DFT results

La2LuAlO6 [R-3] was studied in HSE06 hybrid DFT, where its theoretical bandgap energy equals 6.4 eV.
Ge2BiGaTe5 [P3m1] was studied in r2SCAN+rVV10, where its atomic volume equals 29 Å³/atom.
Within DFT (PBE), wurtzite CdS [P63mc] (remark: without LO-TO splitting) is found to have a highest Γ-point phonon frequency of 281 1/cm. Experimentally, CdS (F-43m) has a highest zone-centre phonon of 246 cm⁻¹ (film, 4.1 nm, 100 K, in situ resonant Raman).
InB5N6 [Amm2] was studied in HSE06@PBE, where its theoretical direct band gap equals 2.041 eV.
A sheet of MoSe2 (-1% biaxial strain in its plane) was studied in GFN1-xTB (tight binding), where its theoretical bandgap energy equals 1.4 eV.
A sheet of RuFeCl6 was studied in HSE06 hybrid DFT (remark: doubtful), where its theoretical bandgap energy equals 0.0 eV.
Within HSE06@PBE, Zn2SiGeN4 [Pc] is found to have a theoretical direct band gap of 4.251 eV.
Within DFT (PBEsol), Co3Ni4Cu3 [P3m1] (-1% biaxial strain in the (0001) plane) is found to have a magnetization M of 0.7 μ_B/atom.
In2Ga3AlN6 [Cm] (+3% biaxial strain in the (001) plane) was studied in SevenNet-l3i5 (machine-learned potential), where its energy difference ΔE with respect to the unstrained lattice equals 18.24 meV per atom and its average in-plane stress (tensile positive) equals 7.309 GPa.
Within PBEsol+D3(BJ)-ATM, WMoS2Se2 [P-6m2] is found to have a C13 of 17.43 GPa, a C33 of 89.68 GPa and a C44 of 32.03 GPa.
Hf2HF [P-4m2] (at 6 GPa) was studied in DFT (PBE), where its atomic volume equals 13 Å³/atom.
Within PBE+U, SrMn2Ge2O8 [P1] is found to have an E_form of -2.3 eV atom⁻¹.
Within PW91, PbVCSn [P3m1] is found to have an atomic volume of 21 Å³/atom.
LuCrO3 [Pnma] (+1% biaxial strain in the (001) plane) was studied in DFT (PBEsol) (remark: not the ground state), where its largest local spin magnetic moment μ_spin equals 2.322 μB, its energy difference ΔE with respect to the unstrained lattice equals 2.289 meV per atom and its average in-plane stress (tensile positive) equals 3.508 GPa. When unstrained LuCrO3 (Pnma) is measured, the ordered moment is 2.51 μB (for Cr, 4.2 K).
WNb2ReS8 [Pmm2] was studied in DFT-LDA (remark: doubtful: it includes the strain energy of another functional's geometry), where its E_form equals -1.1 eV atom⁻¹.
Within r2SCAN meta-GGA, HgZn5Se6 [Pm] is found to have a unit-cell parameter a of 7.047 angstrom, a lattice parameter b of 4.058 angstrom, a cell length c of 9.975 angstrom, a density ρ of 5.828 g/cm^3, an avg. NN distance r_NN of 2.466 angstrom and an interaxial angle β in the conventional cell of 90.13 degrees.
Within DFT (PBEsol), ordered PbS0.25Se0.75 [I4/mmm] (+1.5% uniaxial strain along [001]) is found to have a unit-cell parameter a of 6.048 angstrom, a cell length c of 24.59 angstrom, a density ρ of 8.106 g/cm^3, an avg. NN distance r_NN of 3.011 angstrom, a smallest first-neighbour distance of selenium of 3.024 angstrom and a maximum first-shell bond length around selenium of 3.175 angstrom.
Within DFT (PBE), Ga2AlAs3 [C222] is found to have an atomic volume of 24 Å³/atom.
LaNi3 [R-3m] (+0.5% biaxial strain in the (0001) plane) was studied in DFT (PBE) (remark: doubtful), where its near-Fermi-level density of states (DOS, window half-width ≈ 0.4 eV) equals 0.837 states/eV per atom.
Within DFT (PBEsol), Cd6S5Se [Cm] (+3% biaxial strain in the (001) plane, other dimensions held) is found to have a theoretical direct band gap of 0.786 eV.
Within optB88-vdW, MoSSe [P3m1] is found to have a B_0 of 47 GPa.
Within DFT (PBE), RuIn3 [P42/mnm] is found to have an atomic volume of 23 Å³/atom.
BaLaSn2O6 [R32] (at 3 GPa) was studied in DFT (PBE), where its change in cell volume equals -2.261 %.
Within PW91, L12 Pt3Zn [Pm-3m] is found to have a Hill-averaged Poisson ratio of 0.361, a longitudinal sound velocity v_l (polycrystalline) of 4.079 km s⁻¹, a polycrystalline transverse sound velocity of 1.903 km s⁻¹ and a Debye temperature from elastic constants of 257.5 K.
Within DFT (PBE), BiPb2SbO6 [P4/mmm] (at 4 GPa) is found to have a theoretical bandgap energy of 0.0 eV.
Ga3AlAsSb3 [P3m1] (+1% biaxial strain in the (10-10) plane) was studied in DFT (PBE), where its near-Fermi-level density of states (DOS, window half-width ≈ 0.2 eV) equals 0.039 states/eV per atom, its energy difference ΔE with respect to the unstrained lattice equals 1.713 meV per atom and its average in-plane stress (tensile positive) equals 1.021 GPa.
Within MACE-MPA-0 (machine-learned potential), Ge3Si3N8 [C2] (+2.25% biaxial strain in the (010) plane) is found to have an atomic volume of 11 Å³/atom.
A free-standing 2D crystal of InGaSeTe was studied in DFT-LDA (remark: doubtful), where its EA equals 4.8 eV.
Within rev-vdW-DF2, ZrWSn2S4 [P-6m2] (+2.25% biaxial strain in the (0001) plane, other dimensions held) is found to have an avg. NN distance r_NN of 2.545 angstrom, a smallest first-neighbour distance of zirconium of 2.567 angstrom and a maximum first-shell bond length around zirconium of 2.567 angstrom.
Within DFT (PBE), Zr2VIr3Si3 [Amm2] is found to have a magnetization M of 0.2 μ_B/atom.
Pd2PtNi5 [P4/mmm] was studied in SevenNet-l3i5 (machine-learned potential), where its lowest zone-centre optic mode frequency (negative when imaginary) equals 84.39 1/cm.
Within HSE06@PBE, Sr2AgGaO4 [P4/mmm] (+1.5% shear strain between [110] and [001]) is found to have a theoretical bandgap energy of 2.8 eV.